DFT results

crystal & symmetry & case & functional & remark & result & measured \\
\hline
cubic spinel zinc indate & - & - & PBEsol+D3 & - & Poisson's ratio from the Hill-averaged bulk and shear moduli 0.330; polycrystalline longitudinal elastic wave velocity v$_l$ 5.922 km/s; polycrystalline transverse sound velocity 2.980 km/s; Debye temperature (elastic) 426.0 K & - \\
Rb$_2$FBr & P4/mbm & - & PBE+D3(BJ) & doubtful & hole effective mass (harmonic mean over directions) 1.123 m_e & - \\
Mg$_2$CdZnO$_4$ (magnesium cadmium zinc oxide) & P4/mmm & +2% (110) biaxial strain, out-of-plane dimension fixed & PBE+D3 & - & computed minimum direct energy gap 1.980 eV & - \\
Ga$_5$Al$_3$N$_8$ (gallium aluminum nitride) & P3m1 & - & PET-OMat-S (machine-learned potential) & - & volume per atom 11.3 Å³ per atom & - \\
CoVO$_4$ (cobalt vanadium oxide) & Cmmm & - & PBE & - & cell length a 6.233 Å; cell parameter along the b axis 6.317 Å; unit-cell edge length c 2.840 Å; mass density 5.164 g/cm3; average nearest-neighbor distance 1.885 Å; minimum distance from O to its nearest neighbors 1.873 Å & - \\
Li$_2$ClBr & R-3m & strained +1.5% in shear between [1-100] and [0001] & PBE & - & lowest zone-centre optic mode frequency (negative when imaginary) 79.91 cm⁻¹; mean electronic dielectric constant ε$_∞$ 3.198; static refractive index n(0) averaged over directions 1.788 & - \\
titania (TiO$_2$) & Pnma & - & PBEsol & - & volume per atom 16.6 Å³ per atom & TiO2 (P42/mnm): volume 10.41 Å³/atom (diffraction) \\
elemental antimony (Sb) & P6$_3$/mmc & - & MS2 & doubtful & mean density of states in a window of roughly ±0.4 eV centred on E$_F$ 0.455 states/eV per atom & - \\
ScInN2 & P3m1 & on the lattice of ScGaN2 & PBEsol & - & average nearest-neighbor distance 2.014 Å; mean In-site bond distance (CN = 4) 2.055 Å & - \\
silicon dioxide (SiO$_2$) & Imma & biaxially strained by -0.8% in the (100) plane & non-SCC DFTB (tight binding) & without LO-TO splitting & maximum zone-center phonon frequency (no LO-TO splitting) 1273 cm⁻¹ & unstrained SiO2 (P42/mnm): highest zone-centre phonon 966.2 cm⁻¹ (Raman) \\
NiI2 & - & sheet & SCAN & not the ground state & maximum local spin moment 1.390 μB & - \\
α-aluminium & - & at 12 GPa & PBE & - & mean density of states in a window of roughly ±0.2 eV centred on E$_F$ 0.350 states/eV per atom; average Fermi velocity 14.68 10⁵ m/s & - \\
BiSbSe3 & - & sheet, -1% biaxial strain in its plane & PBEsol & - & VBM depth below vacuum 5.54 eV & - \\
CoCuSbP & P3m1 & biaxially strained by +1% in the (11-20) plane & LDA & - & mean density of states in a window of roughly ±0.2 eV centred on E$_F$ 0.516 states/eV per atom; average Fermi velocity 5.178 10⁵ m/s; strain energy 1.518 meV/atom; average in-plane stress (σ$_{xx}$ + σ$_{yy}$)/2 (tensile > 0) 1.610 GPa & - \\
cubic strontium molybdenum trioxide & Pm-3m & at 2 GPa & PBEsol & - & cell length a 3.937 Å; mass density 6.302 g/cm3; average nearest-neighbor distance 2.131 Å; mean Sr-site bond distance (CN = 12) 2.784 Å & SrMoO3 (cubic perovskite, Pm-3m) at ambient pressure: a = 3.976 Å; SrMoO3 (perovskite, Pm-3m) at ambient pressure: density 6.12 g/cm³ (from unit-cell volume) \\
lead zirconate titanate 50/50 (Pb$_2$ZrTiO$_6$) & Pmm2 & - & r2SCAN+rVV10 & doubtful: it includes the strain energy of another functional's geometry & formation energy -2.72 eV atom⁻¹ & - \\
MgHgAs$_2$O$_7$ & C2 & - & MACE-MPA-0 (machine-learned potential) & doubtful: it relaxed to a cell whose proportions differ from the given one's by over 8% & lowest zone-centre optic mode frequency (negative when imaginary) -95.98 cm⁻¹ & - \\
BaSrHf2O6 & P4/mmm & -1.6% biaxial strain in the (110) plane & PBEsol & - & (110) out-of-plane strain 1.097 % & - \\
SnSi$_4$C$_5$ & I-4m2 & - & GFN1-xTB (tight binding) & - & hole effective mass (harmonic mean over directions) 0.795 m_e; Hill shear modulus 119.7 GPa; polycrystalline Young's modulus (Hill) 298.4 GPa; second-order elastic constant C$_{11}$ 409.1 GPa; second-order elastic constant C$_{12}$ 57.39 GPa & - \\
Nb$_3$MoCo$_8$ intermetallic & P-4m2 & at 3 GPa & SevenNet-0 (machine-learned potential) & - & volume per atom 12.5 Å³ per atom & - \\
γ-TiFeH$_2$ & Cmmm & - & PBE & - & volume per atom 7.5 Å³ per atom & TiFeH2 (P2/m): volume 7.78 Å³/atom (diffraction) \\
rutile germanium oxide & - & - & RPBE & - & volume per atom 10.2 Å³ per atom & volume 9.22 Å³/atom (diffraction) \\
Cd$_4$SeTe$_3$ & R3m & at 6 GPa & PET-OMat-S+D3(BJ) (machine-learned potential) & - & volume per atom 29.7 Å³ per atom & - \\
W$_2$IrPt intermetallic & Pmm2 & - & MACE-MPA-0 (machine-learned potential) & - & formation energy -0.27 eV atom⁻¹ & - \\